tetragonal NaTbO2 (space group I4_1/amd), -1% equibiaxial strain in (001) by LDA (VWN) => net spin moment 1.50 μ_B/atom
BaAg3Pb (space group I4mm) by r2SCAN => N(E) within ~0.2 eV of EF 0.458 states/eV per atom
tetragonal La2YInN (space group P4/mmm) by rMS-RPBEl => N(E) within ~0.4 eV of EF 0.478 states/eV per atom
Au2SnGeTe4 (space group Fmm2) by HSE06 => V/N 32.2 Å³/atom
monoclinic KTl2InBr4 (space group P2/m), -2.4% equibiaxial strain in (100) by r2SCAN => computed minimum direct band gap 2.018 eV
monoclinic MgCu2GeTe3Se (space group Cm) by evGW@r²SCAN => computed Eg 0.62 eV
tetragonal ZrTiNi2Ge4 (space group P4mm), at a pressure of 10 GPa by MACE-MPA-0 (machine-learned potential) (remark: without LO-TO splitting) => maximum zone-center phonon frequency (no LO-TO splitting) 295 1/cm
rhombohedral YWN3 (space group R3c), -1% uniaxial deformation along [11-20] by r2SCAN => V/N 12.2 Å³/atom
hexagonal MgNi2Zn3 (space group P6/mmm) by r²SCAN+rVV10 => V/N 14.0 Å³/atom
rhombohedral Ta2CoAl3 (space group R-3m), at a pressure of 10 GPa by EAM (force field) (remark: doubtful: it relaxed to a cell whose proportions differ from the given one's by over 8%) => V/N 14.9 Å³/atom
Ti3Ir2NiAl3 (space group P-62m), +3% biaxial strain in the (0001) plane by HSE06 => computed Eg 0.00 eV
orthorhombic Zr3NbC4 (space group Cmmm) by PET-OMAD-S (machine-learned potential) => ΔEf -0.90 eV atom⁻¹
defect chalcopyrite manganese selenogallate by r2SCAN => V/N 25.2 Å³/atom; vs experiment: volume = 24.76 Å³/atom (diffraction)
rhombohedral Be3Cd2Zn2Te7 (space group R3m) by r²SCAN+D4 (remark: doubtful: it includes the strain energy of another functional's geometry) => ΔEf -0.45 eV atom⁻¹
cubic tricopper phosphide (space group Pm-3m) by PBEsol => computed Eg 0.36 eV
tetragonal TiW2 (space group I4/mmm) by PBEsol => computed Eg 0.00 eV